Computed values

Calculations on the (010) Nb1 O4 Y1 surface [Imm2, No. 44] (d_slab = 13.2 Å) with r²SCAN yield a calculated smallest direct gap of 4.223 eV. When bulk Nb1 O4 Y1 (C2/c) is measured, the band gap is 4.1 eV.
With GGA-PBEsol, we obtain for a nanosheet of S2 W1 [P63/mmc, No. 194] (2L) a calculated smallest direct gap of 1.870 eV. In experiments on bulk S2 W1 (P63/mmc), the smallest direct gap is 1.98 eV (300 K, A exciton transition energy, exciton binding not added).
With GGA-PBEsol, we obtain for In2 O3 [Pbcn, No. 60] a calculated smallest direct gap of 0.657 eV. Measurements on In2 O3 (cubic, Ia-3) find a band gap of 2.8 eV (direct).
Calculations on TlGaPAs [R3m] with HSE yield a calculated smallest direct gap of 0.333 eV.
With HSE, we obtain for the (11-20) surface of MgZnO2 [P3m1] (4.9 Å film) a calculated smallest direct gap of 3.813 eV. Experimentally, MgZnO2 (alloy, P63mc) has a band gap of 4.5 eV (film).
With TPSS, we obtain for the (11-20) Al1 Ga1 In2 N4 surface [P3m1, No. 156] (d_slab = 6.7 Å) a calculated smallest direct gap of 1.038 eV.
With PBE0@PBE, we obtain for a (100) slab of C2 N3 Rb1 (≈9 Å thick, N → As substitution at the outermost N sites) a calculated smallest direct gap of 3.900 eV.
Calculations on α-SnO [P4/nmm, No. 129] with r²SCAN (remark: doubtful: the gap is so narrow that the bands may be crossed or inverted) yield a calculated smallest direct gap of 2.201 eV. Measurements on it find a smallest direct gap of 2.5 eV.
With HSEsol, we obtain for the (10-10) Al2 N3 Y1 surface [P-3m1, No. 164] (d_slab = 13.4 Å) a calculated smallest direct gap of 1.145 eV.
With DFT-LDA, we obtain for the (010) surface of TiGeO4 [Cmmm] (12.9 Å film) a calculated smallest direct gap of 1.274 eV.
Calculations on the (110) thortveitite-type In2Ge2O7 surface [C2/m, No. 12] (d_slab = 5.2 Å) with r²SCAN yield a calculated smallest direct gap of 2.478 eV. In experiments on bulk In2Ge2O7 (C2/m), the band gap is 4.43 eV.
With GGA-PBEsol, we obtain for Cd2Hg2ZnS5 [Imm2] a calculated smallest direct gap of 0.407 eV.
With GGA-PBEsol, we obtain for the (100) ordered Sn0.5Si0.5O2 surface [Pmn21, No. 31] (d_slab = 7.5 Å) (remark: doubtful: the cell's symmetry or starting geometry may have kept it from a lower structure) a calculated smallest direct gap of 0.253 eV.
Calculations on the (101) surface of cooperite (PtS) (d_slab = 15.1 Å) with HSE yield a calculated smallest direct gap of 1.579 eV. In experiments on bulk PtS (P42/mmc), the band gap is 0.64 eV (thermal gap).
With PBE0@PBE, we obtain for the (100) Ge1 Hf1 O4 surface [Cmmm, No. 65] (d_slab = 12.9 Å) a calculated smallest direct gap of 3.839 eV.
With GGA-PBE, we obtain for a nanosheet of ordered Sb2Se1.5Te1.5 [C2/m, No. 12] (1L) a calculated smallest direct gap of 0.993 eV.
With HSE06@PBE, we obtain for a (010) film of InAl2P3 (about 12 Å thick ({110} on the underlying cubic axes), with Sb for the outermost P) a calculated smallest direct gap of 1.444 eV.
Calculations on the (11-20) Cd3 S3 Se2 Zn2 surface [R3m, No. 160] (d_slab = 4.1 Å) with GGA-PBE yield a calculated smallest direct gap of 2.217 eV.
With GGA-PBE, we obtain for N2 Na1 Y1 Zn1 [I4mm, No. 107] a calculated smallest direct gap of 0.966 eV.
With r²SCAN, we obtain for nantokite (CuCl) a calculated smallest direct gap of 0.971 eV. In experiments on CuCl (F-43m), the band gap is 3.3 eV.
Calculations on a nanosheet of Se8 Sn3 Zr1 [P-3m1, No. 164] (1L) with DFT-LDA yield a calculated smallest direct gap of 0.145 eV.
With GGA-PBEsol, we obtain for a (010) slab of ordered Sn0.5Ge0.5O2 (~7 Å thick, indexed on the ordered crystal's axes) a calculated smallest direct gap of 1.153 eV.
With GGA-PBE, we obtain for O6 P2 Zn1 [C2/c, No. 15] a calculated smallest direct gap of 4.694 eV.
Calculations on the (100) surface of GaAl2As3 [I-4m2] (8.0 Å film) with GGA-PBE yield a calculated smallest direct gap of 1.572 eV.